{"compound": "bcc Sr", "method": "WC", "volume [Å³ per atom]": 49.2, "experiment": "Sr (Fm-3m): volume 56.32 Å³/atom (diffraction)"}
{"compound": "Ag2In5Sn", "space_group": "Cm", "method": "PBEsol", "volume [Å³ per atom]": 23.0}
{"compound": "TaFe4Al3", "space_group": "P4/mmm", "method": "r2SCAN", "volume [Å³ per atom]": 12.7}
{"compound": "In2AlF6", "space_group": "No. 12", "method": "SevenNet-l3i5 (machine-learned potential)", "volume [Å³ per atom]": 16.0}
{"compound": "VWMoPd", "space_group": "No. 107", "method": "HSE06", "volume [Å³ per atom]": 14.8}
{"compound": "TeSeO4", "space_group": "No. 46", "method": "HSE06", "volume [Å³ per atom]": 16.1, "experiment": "TeSeO4 (P1): volume 15.14 Å³/atom (diffraction)"}
{"compound": "K2CdSbH", "space_group": "No. 11", "method": "r2SCAN", "volume [Å³ per atom]": 29.0}
{"compound": "Ta2Te3", "space_group": "P21/m", "method": "r2SCAN", "volume [Å³ per atom]": 27.7, "experiment": "Ta2Te3 (C2/m): volume 25.83 Å³/atom (diffraction)"}
{"compound": "Zr4Pd3PtIn8", "space_group": "I4/mmm", "method": "PET-OMat-S (machine-learned potential)", "volume [Å³ per atom]": 20.1}
{"compound": "MoCo3Ni4", "space_group": "No. 139", "method": "SevenNet-l3i5 (machine-learned potential)", "volume [Å³ per atom]": 11.3}
{"compound": "SrAl2Ge2O8", "space_group": "No. 147", "method": "PBEsol", "volume [Å³ per atom]": 14.8}
{"compound": "Cs2AgAuCl6", "space_group": "I4/mmm", "method": "r2SCAN+D3(BJ)+SOC", "volume [Å³ per atom]": 28.9, "experiment": "volume 29.98 Å³/atom (diffraction)"}
{"compound": "Pt2Au", "space_group": "No. 164", "method": "EAM (force field)", "volume [Å³ per atom]": 16.4}
{"compound": "Cd5Se4Te", "space_group": "I-4", "method": "HSE06", "volume [Å³ per atom]": 30.2}
{"compound": "Ti7FeCo5", "space_group": "Cm", "method": "SevenNet-0 (machine-learned potential)", "volume [Å³ per atom]": 13.5}
{"compound": "BaI2O6", "space_group": "No. 15", "method": "HSE06", "volume [Å³ per atom]": 19.1}